Crystal; Symmetry; System; Functional; Remark; Result; experiment
InScS3; -; neutral sulfur vacancy (next to 2 In and 1 Sc) in a sheet, supercell of 20 atoms; HSE12; doubtful; E_vac − E_VBM 6.93 eV; -
hexagonal NiPdCo4; P-6m2; (11-20)-oriented surface, 6.3-Å-thick slab; HSE06 hybrid DFT; -; total magnetic moment per atom 1.54 μB/atom; -
RhCu4Al5; P4/m; (110) surface, 18.6 Å film; vdW-DF-C09; -; density of states N(E) averaged over approximately EF ± 0.2 eV 0.275 states/eV per atom; -
Lu4Te3S3O; C2; -; GGA-PBEsol; doubtful: the cell and its end members may not have kept one structure; enthalpy of mixing ΔH_mix from the C2/m end members Lu4Te3S4 and Lu4Te3O4 71.55 meV/atom; -
monoclinic Au2Pd6Zr; C2/m; -; BLYP; -; density of states N(E) averaged over approximately EF ± 0.2 eV 0.399 states/eV per atom; -
hexagonal ReO3; P6/mmm; -; HSE06 hybrid DFT; doubtful: it includes the strain energy of another functional's geometry; formation energy -1.10 eV/atom; ReO3 (Pm-3m): formation enthalpy = -1.526 eV/atom (298 K, Barin thermochemical tables)
trigonal Zn2Ag2MgSr; P-3m1; (11-20)-oriented surface, 6.8-Å-thick slab; MACE-MPA-0 (machine-learned potential); -; E_surf 0.70 J/m^2; -
MoNi2Si3; Pmc21; neutral Ni-on-Si antisite (9-fold site), 24-atom cell; GGA-PBEsol; -; density of states N(E) averaged over approximately EF ± 0.4 eV 0.504 states/eV per atom; -
monoclinic ordered Sn0.4Ge0.2Si0.4; C2/m; -; GGA-PBEsol; -; incompressibility 62 GPa; -
monoclinic VRb2Se5; C2; (001)-oriented surface, 4.9-Å-thick slab; HSE06 hybrid DFT; not the ground state; calculated Eg 2.32 eV; -
tetragonal BiNiSr2O6; I4/mmm; -; GGA-PBEsol; -; calculated Eg 0.00 eV; -
Ru3Ni2Al5; P2/m; -; PET-OMat-S (machine-learned potential); -; volume 13.0 Å³/atom; -
Ti3MoCo2; P4/mmm; (101) surface, 11.4 Å film; HISS; -; calculated Eg 0.00 eV; -
LiSc2RuO6; P21/c; -; r²SCAN+D3(BJ); not the ground state; maximum atom-resolved spin moment 1.743 μ_B; -
orthorhombic PdK2S2; Cmc21; -; HSE06 hybrid DFT; -; "lattice constant a 3.621 Å; lattice parameter b 11.62 Å; cell parameter along the c axis 11.93 Å"; -
tetragonal SnCaS2; P4/nmm; (101)-oriented surface, 7.6-Å-thick slab; MACE-MPA-0 (machine-learned potential); -; E_surf 0.44 J/m^2; -